DFT results

1. La2 O3 [Pnma, No. 62], (100) biaxial strain, ε = +1%: HSE06 theoretical minimum direct energy gap 4.109 eV; vs experiment: La2 O3 (C-form, Ia-3): optical gap 5.6 eV (film, onset of strong absorption, UV absorption edge)
2. As1 Ba2 Sb1 Sn1 [P2₁/m, No. 11]: HSE06 theoretical minimum direct energy gap 0.740 eV
3. F1 La2 N1 Te1 [C2/m, No. 12]: M06-HF theoretical minimum direct energy gap 7.332 eV
4. NbSeSH [R3m], -4.5% uniaxial strain along [11-20]: DD-r2SCANH theoretical minimum direct energy gap 2.995 eV
5. F2 Xe1 [I4/mmm, No. 139]: HSE03 theoretical minimum direct energy gap 4.157 eV
6. C₁₂H₂₈NiP₂Se₄ [P2₁/c, No. 14], under 4.5 GPa pressure: r2SCAN-L theoretical minimum direct energy gap 1.181 eV
7. Mg1 O4 Sr1 [C2/m, No. 12], under 12 GPa pressure: HSE06 theoretical minimum direct energy gap 4.604 eV
8. Ga1 O2 Sb1 Se1 [P4mm, No. 99], (001) biaxial strain, ε = -1.5%: r2SCAN theoretical minimum direct energy gap 2.187 eV
9. F6 H8 P2 Ti1 [P3̄m1, No. 164]: r2SCAN+D3(BJ) theoretical minimum direct energy gap 5.467 eV
10. C1 O1 Rb1 [I4/mmm, No. 139]: LDA theoretical minimum direct energy gap 2.417 eV
11. Na2PbSiSe4 [I-42m]: DD-r2SCANH theoretical minimum direct energy gap 2.538 eV, optical transition energy (median) 5.824 eV
12. As1 Cl3 [R3̄, No. 148], under 6 GPa pressure: GW (G₀W₀@PBE) theoretical minimum direct energy gap 5.057 eV
13. Kr [R3̄m, No. 166]: TASK theoretical minimum direct energy gap 11.45 eV; vs experiment: Kr (solid, Fm-3m): band gap 11.61 eV
14. Li2InBiCl6 [R-3]: LDA theoretical minimum direct energy gap 2.858 eV
15. Cd1 Cu2 Ge1 S3 Se1 [Cm, No. 8]: HSE06 theoretical minimum direct energy gap 1.460 eV, Hill-averaged shear modulus G_H 28.43 GPa, aggregate Young's modulus Y (VRH) 74.87 GPa, ν_H 0.317, longitudinal wave velocity of the polycrystalline aggregate 4.679 km/s, transverse acoustic velocity v_T in polycrystalline form 2.422 km/s
16. C8H10P2 [P21/c]: r2SCAN+D3(BJ) theoretical minimum direct energy gap 3.760 eV
17. MgGeN2 [R-3m], +0.5% uniaxial strain along [1-100]: HSE06 theoretical minimum direct energy gap 4.327 eV, E(ε) − E(0) 0.311 meV per atom, uniaxial stress (tension positive) 2.119 GPa; vs experiment: MgGeN2 (Pna21): band gap 4.28 eV (film, optical transmittance)
18. ZnWO4 [P2/c], +2% uniaxial strain along [001], other dimensions held: HSE06 theoretical minimum direct energy gap 4.465 eV, E(ε) − E(0) 3.709 meV per atom, uniaxial stress (tension positive) 5.607 GPa
19. Al4 As4 Hg1 S1 [R3m, No. 160], constrained to the HgGa₄As₄S lattice: r2SCAN theoretical minimum direct energy gap 1.621 eV
20. ordered Cu₂ZnSn₀.₅Ge₀.₅Se₄ [C2, No. 5]: TPSSh theoretical minimum direct energy gap 0.712 eV
21. KSiN5O2 [P21/c]: HSE06 theoretical minimum direct energy gap 2.696 eV
22. Al2 O1 S5 Si2 [Cm, No. 8]: HSE06 theoretical minimum direct energy gap 3.220 eV
23. Cd1 K1 O2 Rb1 [I4mm, No. 107], (001) biaxial strain, ε = -1.5%: r2SCANh theoretical minimum direct energy gap 2.760 eV, optical transition energy (median) 7.104 eV
24. Ga1 O4 V1 [C2/m, No. 12]: HSE06 theoretical minimum direct energy gap 3.777 eV
25. Al2 Nb1 O8 V1 [Pmma, No. 51], (001) biaxial strain, ε = +2.4%: HSE06 theoretical minimum direct energy gap 4.589 eV, E(ε) − E(0) 4.240 meV per atom, mean in-plane normal stress in the tension-positive convention 2.438 GPa
26. Bi2O3 [P31c]: HSE06 theoretical minimum direct energy gap 2.451 eV; vs experiment: Bi2O3 (β, tetragonal, P-421c): band gap 2.58 eV
27. Ag1 O7 Sc1 V2 [C2, No. 5]: DD-r2SCANH theoretical minimum direct energy gap 4.248 eV
28. Ga6BN2As5 [Cm]: PBEsol (remark: doubtful: the gap is so narrow that the bands may be crossed or inverted) theoretical minimum direct energy gap 0.125 eV
29. Cu3AgNb4O12 [P1]: AM05 theoretical minimum direct energy gap 0.782 eV
30. Al5NPAs3 [R3m], at 1.5 GPa: HSE12s theoretical minimum direct energy gap 0.615 eV
31. Mo2 S8 Ti1 [P3̄m1, No. 164], under 2 GPa pressure: B1WC theoretical minimum direct energy gap 0.680 eV
32. Cs2 F6 Rb1 Sb1 [I4/m, No. 87]: PBEsol theoretical minimum direct energy gap 4.154 eV